Calculated properties

When a neutral Te vacancy (next to 4 In and 2 Li) in LiInTe2 in P4/mmm (32-atom cell) is calculated with PBE (remark: doubtful), the density of states within about 0.4 eV of the Fermi energy is 0.397 states/eV per atom.

When trigonal SnScGeSbSe5 in No. 156 is calculated with rVV10, the B0 is 45 GPa.

When orthorhombic Pb4PtRh in No. 67 is calculated with PBEsol, the density of states within about 0.4 eV of the Fermi energy is 0.524 states/eV per atom.

We ran PBEsol on the (010) surface of Cu2PdSn in P21/m (6.6 Å film) and found that its density of states within about 0.2 eV of the Fermi energy is 0.465 states/eV per atom.

When the (110) surface of Ti4CN3 in P4/mmm (4.3 Å film) is calculated with PBE, the surface energy per unit area is 1.4 J m-2.

When an O substitutional on N (O_N) (site 1 of 4) in trigonal Mo3Ti3C2N4 in No. 156 (dopant: O, 8.33%) is calculated with r2SCAN, the density of states within about 0.4 eV of the Fermi energy is 0.425 states/eV per atom.

We ran PBE on a vanadium substitutional on Ti in monoclinic ordered Zr0.5Ti0.5O2 in No. 4 (site fraction 1/4) and found that its lattice parameter a is 5.017 Å, its b-axis lattice constant is 5.086 Å, its lattice constant c is 5.201 Å, its avg. dopant–NN distance (7 neighbors) is 2.056 Å and its ΔV_atom/V_atom is -0.601 %.

When a tetragonal Fe2CaP2(101) slab in No. 139 (film thickness 10.7 Å) is calculated with r2SCAN (remark: doubtful: it includes the strain energy of another functional's geometry), the surface energy per unit area is 1.9 J m-2.

We ran PBE+D3(BJ) on a Sb substitutional on Si (Sb_Si) in trigonal SiSSe in No. 156 (site fraction 1/9) and found that its lattice parameter a is 3.418 Å, its lattice constant c is 5.925 Å, its avg. dopant–NN distance (6 neighbors) is 2.606 Å and its ΔV_atom/V_atom is 3.697 %.

When trigonal VBiC2 in No. 156 is calculated with LDA (remark: doubtful: it includes the strain energy of another functional's geometry), the enthalpy of formation is 0.9 eV per atom.

When trigonal ordered W0.5Mo0.5Al5 in No. 149 is calculated with LDA, the density of states within about 0.4 eV of the Fermi energy is 0.190 states/eV per atom.

We ran PBEsol on orthorhombic PtGe2 in No. 58 and found that its lattice parameter a is 5.774 Å, its b-axis lattice constant is 6.219 Å, its lattice constant c is 2.913 Å, its D_calc is 10.81 g/cm3, its average nearest-neighbor distance is 2.499 Å and its shortest interatomic distance is 2.499 Å. In the lab, it shows a = 5.779, b = 6.197, c = 2.914 Å (diffraction, on the paper's own axes).

When a Cl substitutional on Br (Cl_Br) in a sheet of ordered YCI0.5Br0.5 (site fraction 1/4) is calculated with LDA, the density of states within about 0.4 eV of the Fermi energy is 0.262 states/eV per atom.

When a CuPt-type GaAs0.5Sb0.5(11-20) slab (film thickness 8.5 Å) is calculated with MACE-MPA-0 (machine-learned potential), the surface energy per unit area is 0.4 J m-2.

We ran PBEsol on tetragonal AlGaNiPd in No. 99 and found that its ΘD (elastic) is 358.6 K.

We ran PET-MAD-S 1.6 (machine-learned potential) on the (10-10) surface of wurtzite GaSb in P63mc (11.2 Å film) and found that its surface energy per unit area is 0.5 J m-2.

When the (10-10) surface of ZrTi2N3 in P-3m1 (8.0 Å film) is calculated with PBEsol, the surface energy per unit area is 2.9 J m-2.

We ran r2SCAN on the (0001) surface of Ni3S2 in R32 (9.5 Å film) and found that its density of states within about 0.2 eV of the Fermi energy is 0.797 states/eV per atom.

When Ga2PAs in R3m is calculated with LDA, the lattice parameter a is 3.888 Å and the lattice constant c is 38.06 Å.

When a tetragonal GeO2(100) slab in No. 96 (film thickness 10.0 Å) is calculated with HSE06, the calculated minimum vertical band gap is 4.984 eV. When bulk GeO2 (rutile, P42/mnm) is measured, the band gap is 4.68 eV.

We ran r2SCAN on a rhombohedral ordered AlP0.5As0.5(11-20) slab in No. 160 (film thickness 5.9 Å) and found that its VBM depth below vacuum is 5.7 eV.

When monoclinic MgSiO3 in No. 12 is calculated with PBE (remark: doubtful), the hole conductivity effective mass (directional harmonic mean) is 5.958 m_e.

We ran PBE on a (111)-oriented surface of strontiofluorite (SrF2) (film thickness 10.2 Å) and found that its VBM depth below vacuum is 7.7 eV. As measured, SrF2 (Fm-3m) has an ionisation energy of 10.96 eV (printed as work function, counted from valence band top).

When a trigonal ordered In0.5Ga0.5P0.5Sb0.5(11-20) slab in No. 156 (film thickness 4.3 Å) is calculated with PBE, the VBM depth below vacuum is 5.2 eV.